DFT results

With r²SCAN, we obtain for Sn<sub>4</sub>Cu<sub>2</sub>ZrHf in P4mm a mean atomic volume of 19.9 Å3/atom.

With r²SCAN, we obtain for GaAlZn<sub>2</sub>Y in P4/nmm (1 + 1 superlattice) a N(E) within ~0.4 eV of E<sub>F</sub> of 0.251 states/eV per atom.

Calculations on PtPdV<sub>6</sub> in Pm-3 (1 + 1 superlattice) with GAM yield a mean atomic volume of 14.0 Å3/atom.

With HSE06, we obtain for wurtzite cadmium selenide in P6<sub>3</sub>mc a B<sub>0</sub> of 51 GPa. As measured, it has a bulk modulus of 53 GPa (wurtzite).

Calculations on AuAgTi<sub>2</sub> in Pmm2 (3 + 3 superlattice) with LDA yield a N(E) within ~0.4 eV of E<sub>F</sub> of 1.269 states/eV per atom and a spin polarisation of the electronic states near the Fermi level of 3.09 %.

With r2SCAN-L, we obtain for Al<sub>2</sub>Co<sub>2</sub>Ir<sub>2</sub>FeHf in P-4m2 a calculated bandgap of 0.00 eV.

Calculations on Ru<sub>3</sub>WTi<sub>2</sub>Ta<sub>2</sub> in P4mm (2 + 2 superlattice) with r2SCAN+SOC yield a formation energy per atom of -0.50 eV per atom.

With r²SCAN, we obtain for CuBa<sub>2</sub>LiO<sub>4</sub> in P4/mmm a mean atomic volume of 15.2 Å3/atom.

Calculations on Y2CuAgO4 in P-6m2 (1 + 1 superlattice) with BEEF-vdW yield a formation energy per atom of -2.43 eV per atom.

Calculations on Pd<sub>2</sub>Ru<sub>2</sub>YGd in Pmma (2 + 2 superlattice) with PET-OMat-S (machine-learned potential) yield a formation energy per atom of -0.50 eV per atom.

With RPA@r2SCAN, we obtain for YGe<sub>2</sub> in P6/mmm a formation energy per atom of -0.48 eV per atom.

With PBEsol, we obtain for Ga<sub>3</sub>In<sub>3</sub>As<sub>2</sub>Sb<sub>4</sub> in C222 (2 + 2 superlattice) a mean atomic volume of 23.3 Å3/atom.

With PBEsol, we obtain for Ti2Mn in I4/mmm a mean atomic volume of 14.0 Å3/atom.

Calculations on SrCdSb2 in P4/nmm with PET-OMAD-S (machine-learned potential) yield a formation energy per atom of -0.59 eV per atom.

Calculations on Cr<sub>4</sub>VNb in F-43m (1 + 1 superlattice) with LDA yield a mean atomic volume of 12.5 Å3/atom.

Calculations on GaAlPt<sub>2</sub>Co<sub>2</sub>Mn<sub>2</sub> in P-4m2 (1 + 1 superlattice) with PBEsol yield a formation energy per atom of -0.44 eV per atom.

Calculations on Co<sub>4</sub>NbTi in F-43m (1 + 1 superlattice) with SevenNet-0 (machine-learned potential) yield a Voigt–Reuss–Hill shear modulus of 54.69 GPa, a polycrystalline Young's modulus (Hill) of 150.1 GPa, a maximum zone-centre vibrational frequency of the computational cell of 357.7 cm^-1, a VRH Poisson's ratio of 0.372, a polycrystalline P-wave velocity of 5.683 km/s and a transverse elastic wave velocity in the polycrystal of 2.564 km/s.

With r²SCAN, we obtain for Pt<sub>2</sub>CoMn in P4/mmm (remark: not the ground state; doubtful) a mean atomic volume of 14.2 Å3/atom.

Calculations on Ni<sub>4</sub>PtHf in F-43m with SevenNet-0 (machine-learned potential) yield a polycrystalline P-wave velocity of 4.771 km/s, a transverse elastic wave velocity in the polycrystal of 2.253 km/s and a Debye characteristic temperature from elastic data of 322.4 K.

Calculations on 1T-platinum diselenide in P-3m1 with MS2 (remark: doubtful: it includes the strain energy of another functional's geometry) yield a formation energy per atom of -0.36 eV per atom.

Calculations on GaInAg<sub>2</sub>O<sub>4</sub> in P2/c (2 + 2 superlattice) with WC yield an average electron effective mass of 0.29 m_e.

With r²SCAN, we obtain for Hf4InGaC2 in R-3m (1 + 1 superlattice) a formation energy per atom of -0.83 eV per atom.

With HSE06, we obtain for Al2Te3 in I41md a formation energy per atom of -0.57 eV per atom. Experiment gives Al2Te3 (phase not stated) a formation enthalpy of -78 kcal/mol (298 K, combustion microbomb calorimetry).

With MVS, we obtain for SnSeS in P3m1 (4 + 4 superlattice) a hole effective mass m<sub>h</sub>* harmonically averaged over directions of 0.578 m_e.